Simulation summary

DFT-PBEsol predicts that Cd4HfSnO8 (P2/m) (biaxial ε_∥ = -1%, (010) plane) has an electron band mass of 0.17 m0. DFT (r2SCAN) gives ordered InSe0.5S0.5 (P-6m2) an electron band mass of 0.14 m0. DFT-PBE predicts that ordered AlAs0.75Sb0.25 (R3m) (at 2 gigapascals) has an electron band mass of 0.33 m0. r²SCAN+D3(BJ) predicts that PbSi5C6 (P3m1) has an electron band mass of 0.41 m0. DFT-PBEsol gives Li2AgCl3 (Immm) (biaxial ε_∥ = +1.6%, (100) plane) an electron band mass of 0.42 m0. DFT (r2SCAN) gives LaTa3O9 (C2/m) (under uniaxial strain of +1% in the [010] direction) (remark: doubtful) an electron band mass of 0.49 m0. GLLB-SC predicts that GaInAl2N4 (P4/mmm) (at 4 gigapascals) (remark: doubtful) has an electron band mass of 0.30 m0. revPBE gives Ba2HfPbO6 (P4/mmm) an electron band mass of 0.17 m0. DFT (LDA) gives 3R-MoSe2 (R3m) (-1.5% biaxial strain in the (0001) plane) an electron band mass of 0.47 m0. Experimentally, MoSe2 (1H monolayer, P63/mmc) has an electron mass of 0.8 m_e (monolayer, temperature dependence of Shubnikov-de Haas oscillation amplitude). DFT-PBEsol predicts that Pb3Sn2Se2Te3 (I4mm) (remark: doubtful: the gap is so narrow that the bands may be inverted) has an electron band mass of 0.22 m0. DFT-PBE predicts that Zn6S3SeTe2 (P3m1) has an electron band mass of 0.14 m0. rev-vdW-DF2 gives Ge4S2SeTe (Pm) (biaxial ε_∥ = +1%, (001) plane) an electron band mass of 0.17 m0. rev-vdW-DF2 predicts that tetragonal YOCl (P4/nmm) (biaxial ε_∥ = +3%, (001) plane) has an electron band mass of 0.79 m0. DFT-PBE gives InGaP2 (P3m1) an electron band mass of 0.07 m0. Experiment gives InGaP2 (alloy, F-43m) an electron mass of 0.092 m_e (film, optically detected cyclotron resonance). DFT-PBE gives Ge2SiN4 (P2_1/m) (under uniaxial strain of +1% in the [001] direction) an electron band mass of 0.32 m0. rev-vdW-DF2 gives WO2Br2 (Pmma) (under uniaxial strain of -0.5% in the [100] direction) (remark: doubtful) an electron band mass of 0.40 m0.